DFT results

AuSe in C2/m / LDA / calculated band gap 0.0 eV [experiment: band gap 0.6 eV (α, bulk)]
cubic CaTiO3 in Pm-3m / HSE06+D3 / calculated band gap 3.5 eV [experiment: CaTiO3 (Pnma): band gap 3.6 eV (approximate)]
Cl7 Nb3 Se5 in P2$_{1}$/m, on the r2SCAN+rVV10 structure / DD-r2SCANH with spin-orbit coupling / calculated band gap 2.5 eV [experiment: band gap 1.49 eV (monoclinic, 300 K)]
α′-NaV$_{2}$O$_{5}$ / HSE06+D3 / calculated band gap 1.6 eV [experiment: optical gap 0.9 eV (single crystal, 300 K, ellipsometry)]
rocksalt CaSe in Fm-3m / PBE0 / calculated band gap 3.7 eV [experiment: band gap 3.85 eV]
CaCuP2O7 in P21/c / GGA-PBE / calculated band gap 0.9 eV
Sr2CaWO6 in P21/c / r2SCAN0 / calculated band gap 5.8 eV [experiment: band gap 3.6 eV (powder, diffuse reflectance)]
pseudobrookite-type MgTi$_{2}$O$_{5}$ / revPBE+D3 / calculated band gap 2.9 eV [experiment: band gap 3.4 eV (pseudobrookite)]